| formula | symmetry | case | method | remark | ionisation energy [eV] | measured |
|---|---|---|---|---|---|---|
| AgInAsI | R3m | (11-20) surface, 8.6 Å film | HSE06 | - | 5.79 | - |
| Ge2PBr | Pmn21, #31 | free-standing 2D crystal, 1 layer thick | vdW-DF-cx | - | 5.44 | - |
| RbYCdAs2 | Cmc21 | (010) surface, 15.0 Å film | GGA-PBE | - | 3.43 | - |
| WSSe | - | neutral W on the S site in a sheet, 36-atom supercell | HSE06 | doubtful | 4.84 | - |
| HfZr2SnSe8 | C2/m | sheet, 2 layers | r2SCAN+rVV10 | - | 6.09 | - |
| Sb2Te3 | R-3m | sheet, 1 layer | LDA | - | 4.97 | - |
| ordered SnPtSe1.5S2.5 | - | free-standing 2D crystal | r²SCAN | doubtful | 5.89 | - |
| Sn2SSe | R-3m | (11-20) surface, 8.4 Å film | GGA-PBE | - | 4.61 | - |
| BP | P63/mmc, #194 | free-standing 2D crystal, 2 ML | rev-vdW-DF2 | - | 5.37 | - |
| ZrSiO4(100) surface | I-4m2, #119 | slab thickness = 9.3 Å | RPBE | - | 5.21 | - |
| SnGeSe2 | Pmc21 | sheet, 3 layers | GGA-PBE | doubtful | 4.87 | - |
| ordered Na0.5Li0.5O4Cl(010) surface | Amm2, #38 | slab thickness = 6.8 Å | GGA-PBE | - | 7.72 | - |
| wurtzite AlN(10-10) surface | - | slab thickness = 10.7 Å | LDA | - | 5.90 | AlN (P63mc): ionisation energy 9.5 eV (air-exposed epitaxial film, unchanged after sputter and anneal, synchrotron ARUPS) |
| InGa2As3(100) surface | Imm2, #44 | slab thickness = 10.2 Å | PBE+D3(BJ) | - | 4.84 | - |
| AgCuGeSe3(010) surface | Cm, #8 | slab thickness = 8.2 Å | PBE+D3 | - | 5.10 | - |
| YAl3N4(100) surface | C2/m, #12 | slab thickness = 9.9 Å | GGA-PBEsol | - | 3.89 | - |
| BeZnSTe(11-20) surface | R3m, #160 | slab thickness = 5.9 Å | HSE06@PBE | - | 5.99 | - |
| Ga2AlN3 | P3m1 | (11-20) surface, 6.3 Å film | LDA | - | 6.02 | - |
| marcasite-type FeP2(010) surface | - | slab thickness = 14.1 Å | r²SCAN | doubtful | 5.41 | - |
| cubic ZnS(110) surface | - | slab thickness = 7.7 Å | GGA-PBE | - | 6.09 | ionisation energy 7.5 eV ((110) face, photoemission) |
| InCr3O4Cl4 | Fmm2, #42 | free-standing 2D crystal, 1 layer thick | rev-vdW-DF2 | doubtful | 5.77 | - |
| ordered In0.5Ga0.5Se | P3m1, #156 | free-standing 2D crystal, 2 ML | PBE+D3(BJ) | - | 5.65 | - |
| HfO2(100) surface | P42/nmc, #137 | slab thickness = 8.9 Å | GGA-PBEsol | - | 5.12 | - |
| YAlO3(11-20) surface | R-3c, #167 | slab thickness = 10.5 Å | PBE0@PBE | - | 8.19 | - |